Within PBE+D3(BJ), Sb substituting for Te in trigonal Te (P3221) (5.56% Sb) (remark: doubtful) is found to have a mean dopant-site bond length (CN = 2) of 2.946 Å.
TiTaSiGe (Pmn2₁) was studied in PET-MAD-S 1.6 (machine-learned potential), where its volume per atom equals 16.0 A^3/atom.
Within SevenNet-0 (machine-learned potential), CoNiSi₄ (112̄0) (R3̄m) (7.5 Å thin film) is found to have a specific surface energy of 1.00 J/m^2.
InAl₂PAs₂ (100) (Imm2) (4.1 Å thin film) was studied in GGA-PBE, where its ionization potential (IP) equals 5.53 eV.
Substitutional Te on the I site (Te_{I}) (site 1 of 5) in Pb₃BrI₅ (P3m1) (1 out of 20) was studied in rVV10, where its unit cell dimension a equals 4.563 Å, its c-axis lattice parameter equals 20.67 Å, its mean dopant-site bond length (CN = 3) equals 3.158 Å and its change in average atomic volume equals -0.807 %.
Within GGA-PBEsol, In₂Al₂BAs₅ (010) (Cm) (6.0 Å thin film) is found to have a specific surface energy of 0.68 J/m^2.
When CrP (Pnma) is measured, a = 5.36, b = 3.11, c = 6.02 Å (on the paper's own axes) and the density is 5.49 g/cm³ (theoretical density). MnP-type chromium phosphide (Pnma) was studied in GGA-PBEsol, where its unit cell dimension a equals 5.280 Å, its lattice parameter b equals 3.017 Å, its c-axis lattice parameter equals 5.889 Å, its ρ equals 5.875 g/cm³, its avg. NN distance rNN equals 2.284 Å and its shortest interatomic distance equals 2.284 Å.
LuInO₃ (R3̄) was studied in HSE06@PBE, where its calculated bandgap equals 4.60 eV.
Within GGA-PBE, rocksalt indium nitride (001) (7.1 Å thin film) is found to have a work function of 4.28 eV.
Measurements on Sr2MnO4 (I4/mmm) find an ordered moment of 2.42 μB (K2NiF4 type, for Mn, along c, neutron diffraction). Ruddlesden-Popper Sr₂MnO₄ was studied in AM05 (remark: not the ground state), where its maximum atom-resolved spin moment equals 2.634 Bohr magnetons.
Sc₅InN₆ (100) (C2/m) (6.8 Å thin film) was studied in LDA, where its specific surface energy equals 1.62 J/m^2.
Within GGA-PBEsol, VTaNbC₃ (P1̄) is found to have a unit cell dimension a of 3.084 Å, a lattice parameter b of 5.345 Å and a c-axis lattice parameter of 8.083 Å.
Experimentally, WN (phase not stated) has a work function of 5 eV. Within GGA-PBE, delta-tungsten mononitride (112̄0) (P6̄m2) (11.5 Å thin film) is found to have a work function of 4.47 eV.
Within GGA-PBE, the (11-20) surface of MgPb (R-3m) (8.9 Å film) is found to have an avg. NN distance rNN of 3.114 Å, a distance between the top and bottom atomic planes of the slab of 7.006 Å and a shortest interatomic distance of 3.063 Å.
A neutral Si vacancy in SiC (I-4m2) (under +1% of biaxial strain in the (001) plane, 32-atom cell) was studied in GGA-PBE, where its total magnetic moment per cell equals 2 Bohr magnetons and its maximum atom-resolved spin moment equals 0.215 Bohr magnetons.
Within SevenNet-0 (machine-learned potential), substitutional I on the Te site (I_{Te}) in Hf₂S₂SeTe (P3m1) (1 out of 4) (remark: doubtful: it includes the strain energy of another functional's geometry) is found to have a ΔE_sub of -0.30 eV.
Within PBEsol+D3(BJ), In₅GaSbAs₅ (Cm) (remark: doubtful: it includes the strain energy of another functional's geometry) is found to have an enthalpy of formation of -0.10 eV/atom.
Within r²SCAN, substitutional Ag on the Hg site (Ag_{Hg}) (next to 4 Te) in Cd₃Hg₂Se₂Te₃ (Cm) (1 out of 6) is found to have a unit cell dimension a of 7.809 Å, a lattice parameter b of 4.516 Å, a c-axis lattice parameter of 18.64 Å, a mean dopant-site bond length (CN = 4) of 2.738 Å and a change in average atomic volume of -1.052 %.
Ca₆As₂I₃Br₃ (P4̄m2) was studied in GGA-PBEsol, where its ρ equals 3.877 g/cm³, its avg. NN distance rNN equals 2.951 Å, its unit cell dimension a equals 6.012 Å, its c-axis lattice parameter equals 11.98 Å and its I–neighbour distance averaged over the 4 closest atoms equals 3.039 Å.
Heusler VFe₂Al (110) (8.0 Å thin film) was studied in RPBE (remark: doubtful), where its work function equals 4.39 eV.
Experimentally, AlN (P63mc) has an electron affinity of 1.9 eV. Within WC, the (110) surface of AlN (F-43m) (7.7 Å film) is found to have an electron affinity of 3.23 eV.
In₃GaPSb₃ (Pmm2) was studied in PET-OMAD-S (machine-learned potential), where its compression modulus equals 48 GPa.
Measurements on ZnIn2Te4 (I-4) find a = 6.11, c = 12.22 Å and a density of 5.82 g/cm³ (direct experimental density, not x-ray). Within r²SCAN, defect chalcopyrite zinc indium telluride is found to have a unit cell dimension a of 6.202 Å, a c-axis lattice parameter of 12.49 Å, a ρ of 5.566 g/cm³, an avg. NN distance rNN of 2.712 Å and an In–neighbour distance averaged over the 4 closest atoms of 2.819 Å.
Within LDA, HfZrN₂ (101) (I4₁/amd) (8.1 Å thin film) (remark: doubtful: it includes the strain energy of another functional's geometry) is found to have a specific surface energy of 2.60 J/m^2.
VCoSi (Pnma) was studied in WC, where its electronic density of states near the Fermi level (within about 0.4 eV) equals 0.742 states/eV per atom.
Within GGA-PBE, Sc₂InN₃ (001) (Immm) (4.8 Å thin film) is found to have a specific surface energy of 2.88 J/m^2.
Within rev-vdW-DF2, the (100) surface of CaMnCoP2 (I-4m2) (3.8 Å film) (remark: doubtful) is found to have an electronic density of states near the Fermi level (within about 0.2 eV) of 1.233 states/eV per atom.
Within GGA-PBE, substitutional Ga on the Si site (Ga_{Si}) in Ge₂SiC (R3m) (1 out of 7) is found to have an electronic density of states near the Fermi level (within about 0.4 eV) of 0.150 states/eV per atom.
Within PBE+D3(BJ), WMo₂ReS₈ (Pm) is found to have a mean layer spacing of 6.008 Å.
Within GGA-PBE, Pb₄SnS₄Se (100) (I4mm) (8.5 Å thin film) is found to have an electron affinity of 3.38 eV.
As measured, AlAs (F-43m) has a volume of 22.67 Å³/atom (diffraction). Within LAK, aluminum arsenide is found to have a volume per atom of 23.5 A^3/atom.
Hg₂Mg₃ZnSe₆ (P1) was studied in GGA-PBEsol, where its direction-averaged hole mass mh (harmonic mean) equals 0.270 m₀ and its enthalpy of mixing ΔH_mix from the Imm2 end members HgZn₂Se₃ and HgMg₂Se₃ equals 3.798 meV atom⁻¹.